DFT results

Calculations on monoclinic Sc3SbTe3 in P21/m with HSE06 yield a calculated band gap of 0.22 eV.
Calculations on rhombohedral YPt2In in R-3m (spin-unpolarized) with r2SCAN yield an average volume per atom of 20.1 Å3/atom.
With HSE06, we obtain for cubic Ra2LaReO6 in Fm-3m a magnetization M of 0.00 Bohr magnetons per atom.
Calculations on triclinic YbPSO7 in P1 (U: 5, valence: 3) with r2SCAN+U, with Yb³⁺ and U = 5 eV yield a highest filled 4f level in r2SCAN+U of -3.2 eV and a position of the lowest unoccupied 4f level (r2SCAN+U) of 2.8 eV.
With r2SCAN+rVV10, we obtain for NaVS2 in Cm a formation energy of -1.34 eV per atom.
With an optimally tuned hybrid (PBE-based, with a spin-orbit correction), we obtain for monoclinic RuPS in P21/c a calculated smallest vertical gap minus fundamental gap at the optimally tuned hybrid level of 0.15 eV.
Calculations on Na2Au3Tl in R-3m with PBE yield an average volume per atom of 22.9 Å3/atom.
Calculations on tetragonal NaLaCoO3 in P4/mmm with r2SCAN+U yield a calculated band gap of 0.00 eV.
With r2SCAN, we obtain for LiYCo2 in Pmma an average volume per atom of 17.7 Å3/atom.
Experiment gives EuZnIn (alloy, Imma) a saturation moment per atom of 2.333 μB (in a saturating field, 5 K, magnetisation). Calculations on hexagonal EuZnIn in P63/mmc with r2SCAN yield a magnetization M of 2.37 Bohr magnetons per atom.
With r2SCAN, we obtain for tetragonal Gd2CuO4 in I4/mmm a maximum on-site magnetic moment of 6.85 μB, a spontaneous magnetization of 0.00 T and an energetic preference for ferromagnetism over the lowest-lying alternative ordering of -27 meV per magnetic atom.
Calculations on perovskite NdCuO3 in Pnma with r2SCAN (remark: 4f moments left out) yield a maximum on-site magnetic moment of 0.74 μB, a spontaneous magnetization of 0.00 T and an energetic preference for ferromagnetism over the lowest-lying alternative ordering of -117 meV per magnetic atom.
Calculations on cubic NaSi in P-43n with DD-r2SCANH yield an excess of the smallest direct bandgap over the fundamental bandgap at the DD-r2SCANH level of 0.03 eV.
Calculations on layered perovskite Rb2MnF4 with r2SCAN+rVV10 yield a maximum on-site magnetic moment of 4.20 μB, a spontaneous magnetization of 0.00 T and an energetic preference for ferromagnetism over the lowest-lying alternative ordering of -36 meV per magnetic atom.
Calculations on orthorhombic VOCl2 in Ama2 with r2SCAN+U (remark: the magnetic order is undecided) yield a magnetization M of 0.25 Bohr magnetons per atom.
With r2SCAN, we obtain for rhombohedral UTa2Nb2 in R-3m a formation energy of 0.09 eV per atom.
With HSE06, we obtain for Al3PS3 in Pc a calculated band gap of 3.00 eV.
Calculations on Cu3ScS3 in P-31m with r2SCAN yield an optical dielectric constant calculated with r2SCAN of 10.39.
With r2SCAN, we obtain for O3-LiVO2 a maximum on-site magnetic moment of 1.41 μB, a spontaneous magnetization of 0.00 T and an energetic preference for ferromagnetism over the lowest-lying alternative ordering of -76 meV per magnetic atom.
Calculations on monoclinic CoV2O6 with r2SCAN+U+rVV10 yield a calculated direct band gap of 2.30 eV.
Calculations on rhombohedral Mo9H11 in R-3m with r2SCAN yield a formation energy of 0.01 eV per atom.
With HSE06, we obtain for PdSnF6 in Fm-3m a calculated band gap of 3.38 eV.
Calculations on orthorhombic BeSiO3 in Cmce with r2SCAN yield a magnetization M of 0.00 Bohr magnetons per atom.
With r2SCAN, we obtain for InGaAl2Sb4 in I-4 a crystallographic density D_x of 4.92 g/cm³, an energy above the lowest-energy combination of other phases of 8 meV atom⁻¹ and a cohesion energy of 3.07 eV per atom.
With PBEsol, we obtain for AcNpO4 in P21/c (remark: the magnetic order is undecided) a magnetization M of 0.33 Bohr magnetons per atom.
With r2SCAN+rVV10, we obtain for rhombohedral Rb3TeBr in R3c an average volume per atom of 50.4 Å3/atom.
With PBEsol, we obtain for cubic PmMgAg2 in Fm-3m (remark: 4f moments left out) a magnetization M of 0.00 Bohr magnetons per atom.
With r2SCAN+U, we obtain for triclinic Na3Fe5O9 in P-1 (remark: the magnetic order is undecided) a magnetization M of 0.00 Bohr magnetons per atom.
Calculations on BaMnCoP2 in P4/nmm (double counting: fixed, kelvin: 600) with PBEsol+DMFT at 600 K with a fixed double counting yield a magnetic-ion contribution to the states at the poorer edge of the DMFT gap (0 if there is no gap or a wide band sets it) of 0.0 %.
With r2SCAN, we obtain for Ca2ScNbO6 in P21/c a magnetization M of 0.00 Bohr magnetons per atom.
With r2SCAN, we obtain for orthorhombic KB2H7 in Pnn2 an average volume per atom of 11.0 Å3/atom.
With r2SCAN, we obtain for monoclinic Ir2Al3Si in Cm a magnetization M of 0.00 Bohr magnetons per atom.